{"formula": "AgPt", "sg": "P4/mmm", "xc": "LDA", "remark": "doubtful: the cell and its end members may not have kept one structure", "alloy formation energy referenced to the Fm3̄m phases of platinum and silver [meV/atom]": 62.97}
{"formula": "Ge₂N₄Si(010) surface", "sg": "P2₁/m, No. 11", "case": "7.6 Å thin film", "xc": "HSE06@PBE", "calculated energy band gap [eV]": 2.27}
{"formula": "AgGaSeTe(010) surface", "sg": "Cc, No. 9", "case": "8.6 Å thin film", "xc": "PBEsol", "calculated min. direct gap [eV]": 1.294}
{"formula": "NiPS₃", "sg": "C2/m, No. 12", "case": "two-dimensional structure, 2 ML", "xc": "r²SCAN", "remark": "not the ground state", "magnetic moment per atom [μB per atom]": 0.40}
{"formula": "Pt₂S₂SeSnTe₃", "case": "two-dimensional structure", "xc": "HSE06", "calculated energy band gap [eV]": 1.77}
{"formula": "CdI2-type HfS₂", "case": "point defect I(S), biaxial ε∥ = +1.6% on (0001), doping level 1/18", "xc": "LDA", "remark": "doubtful: it includes the strain energy of another functional's geometry", "ΔE_sub [eV]": 0.63}
{"formula": "C₅Hf₂NbTi₂", "sg": "Imm2, No. 44", "xc": "SCAN", "remark": "doubtful: it includes the strain energy of another functional's geometry", "formation energy from the elements [eV per atom]": -0.97}
{"formula": "SnHfO4", "sg": "Cmmm", "xc": "HSE06@PBE", "calculated energy band gap [eV]": 4.20}
{"formula": "PdAu2Cu5", "sg": "P4/mmm", "case": "Hg substituting for Au (next to 12 Cu), 12.5% Hg", "xc": "PBE", "lattice parameter a [Å]": 3.917, "c [Å]": 7.324, "⟨d⟩ from the doped site to its 12 NNs [Å]": 2.725, "lattice volume change on a per-atom basis [%]": 0.658}
{"formula": "B2 BrCs(110) surface", "case": "15.0 Å thin film", "observed": "bulk BrCs (Pm-3m): band gap = 7.3 eV", "xc": "PBE", "calculated min. direct gap [eV]": 3.999}
{"formula": "vacancy-ordered double perovskite Cl₆Cs₂Te", "sg": "Fm3̄m, No. 225", "observed": "volume = 31.69 Å³/atom (diffraction)", "xc": "revPBE+D3", "volume per atom [Å^3/atom]": 34.6}
{"formula": "AlO₄Ta", "sg": "C2/m, No. 12", "case": "point defect Ta(Al)[0], supercell of 36 atoms", "xc": "LDA", "calculated widest DOS gap near the Fermi level EF [eV]": 2.903, "calculated ε(lowest unoccupied) − ε(highest occupied) [eV]": 0.768}